Suzuki-type Li6MgBr8 (Fm-3m): calculated and measured properties

Lattice constant a: calculated: DFT-PBEsol 10.84 Å | experiment: 10.98 Å (single crystal, single-crystal X-ray diffraction)